DFT results

1. Mn2Zr in I4/mmm, tetragonal: DFT-HSE06 (remark: without LO-TO splitting) top zone-centre optical mode 300 1/cm
2. HITeTi in R3m, rhombohedral: DFT (LDA) (remark: without LO-TO splitting) top zone-centre optical mode 869 1/cm
3. Mg3N2 in P-3m1: DFT-r2SCAN (remark: without LO-TO splitting) top zone-centre optical mode 553 1/cm
4. HfNb5 in C2/m, monoclinic: DFT-HSE06 (remark: without LO-TO splitting) top zone-centre optical mode 197 1/cm
5. scheelite-type LuVO4 in I41/a: DFT-r2SCAN (remark: without LO-TO splitting) top zone-centre optical mode 843 1/cm [measured: highest zone-centre phonon 830 cm⁻¹ (Raman)]
6. AuRhS2 in R-3m, rhombohedral: DFT-r2SCAN (remark: without LO-TO splitting) top zone-centre optical mode 440 1/cm
7. Cu2Si2Y in I4/mmm, tetragonal: PET-OMat-S (machine-learned potential) (remark: without LO-TO splitting) top zone-centre optical mode 442 1/cm
8. MoNbS6V in Cm, monoclinic, -1% (001) biaxial strain: rVV10 (remark: without LO-TO splitting) top zone-centre optical mode 403 1/cm
9. Al2CuTi3 in P3m1, trigonal: DFT-r2SCAN (remark: without LO-TO splitting) top zone-centre optical mode 352 1/cm
10. molybdenum trichloride in R-3c, rhombohedral: DFT-HSE06 (remark: not the ground state; without LO-TO splitting) top zone-centre optical mode 333 1/cm
11. Pb4CGe3 in P-4m2: rev-vdW-DF2 (remark: without LO-TO splitting) top zone-centre optical mode 354 1/cm
12. CdK2SiTe4 in I-42m, tetragonal, strained +3.6% in shear between [110] and [001]: DFT-PBEsol (remark: without LO-TO splitting) top zone-centre optical mode 336 1/cm
13. Mg2PbSe4Zn in Pm, monoclinic, lattice fixed to that of PbCd2ZnSe4: DFT-r2SCAN (remark: without LO-TO splitting) top zone-centre optical mode 274 1/cm
14. PtTa in Cmcm, orthorhombic: DFT-r2SCAN (remark: without LO-TO splitting) top zone-centre optical mode 189 1/cm
15. hexagonal CsMgCl3 in P63/mmc: DFT-PBEsol (remark: without LO-TO splitting) top zone-centre optical mode 382 1/cm
16. AsGa3In2P4 in R3m, rhombohedral: DFT-PBEsol (remark: without LO-TO splitting) top zone-centre optical mode 366 1/cm
17. cubic magnesium peroxide, ε_biax = -4.5% in the (001) plane, all other strains zero: DFT-HSE06 (remark: without LO-TO splitting) top zone-centre optical mode 1033 1/cm
18. dicalcium silicate in Pbam, orthorhombic: DFT-r2SCAN (remark: without LO-TO splitting) top zone-centre optical mode 881 1/cm
19. GaHRbSb in P3m1, trigonal: DFT-r2SCAN (remark: without LO-TO splitting) top zone-centre optical mode 1611 1/cm
20. AlB2-type chromium diboride, ε_biax = +2.25% in the (11-20) plane, all other strains zero: MACE-MPA-0 (machine-learned potential) (remark: without LO-TO splitting) top zone-centre optical mode 881 1/cm
21. CrNi5 in Cmmm, orthorhombic: DFT-HSE06 (remark: doubtful; without LO-TO splitting) top zone-centre optical mode 305 1/cm
22. NaAgPtF6 in P312: PET-MAD-S 1.6+D3(BJ) (machine-learned potential) (remark: without LO-TO splitting) top zone-centre optical mode 569 1/cm
23. InNiPdSn2 in P3m1, trigonal: SevenNet-0 (machine-learned potential) (remark: without LO-TO splitting) top zone-centre optical mode 139 1/cm
24. AuPt2Zn3 in P4/mmm, tetragonal, at p = 3 GPa: MACE-MPA-0 (machine-learned potential) (remark: without LO-TO splitting) top zone-centre optical mode 190 1/cm
25. Na2O6SSi in R3, rhombohedral: SevenNet-0 (machine-learned potential) (remark: without LO-TO splitting) top zone-centre optical mode 860 1/cm
26. CsRbSe2 in Pmc21, orthorhombic: DFT-PBEsol (remark: without LO-TO splitting) top zone-centre optical mode 251 1/cm
27. S2Se4Sn2Zr in P3m1, trigonal: r2SCAN+D3(BJ) (remark: without LO-TO splitting) top zone-centre optical mode 324 1/cm
28. ZnB2O4 in C2/c: DFT-HSE06 (remark: without LO-TO splitting) top zone-centre optical mode 1165 1/cm
29. AuLaOS in Cmme, orthorhombic: DFT-PBEsol (remark: without LO-TO splitting) top zone-centre optical mode 444 1/cm
30. Au2NiSi in I-4m2, tetragonal: DFT-PBEsol (remark: without LO-TO splitting) top zone-centre optical mode 187 1/cm
31. wurtzite indium nitride in P63mc, hexagonal, strained +4.5% in shear between [1-100] and [0001]: DFT-PBEsol (remark: without LO-TO splitting) top zone-centre optical mode 559 1/cm [measured: InN (F-43m): highest zone-centre phonon 457 cm⁻¹ (film, Raman scattering)]
32. InTa3 in Cmmm, orthorhombic: PET-OMat-S (machine-learned potential) (remark: without LO-TO splitting) top zone-centre optical mode 162 1/cm